{"compound": "lanthanum lutetium oxide (LaLuO3)", "space_group": "#156", "system": "-1% biaxial strain in the (0001) plane", "method": "HSE06@PBE", "calculated lowest direct bandgap [eV]": 6.356, "observed": "LaLuO3 (Pnma): optical gap = 5.6 eV (at an unstated temperature, on a single crystal)"}
{"compound": "InTlTeSe", "space_group": "#46", "method": "SevenNet-l3i5 (machine-learned potential)", "ΔHf [eV/atom]": -0.46}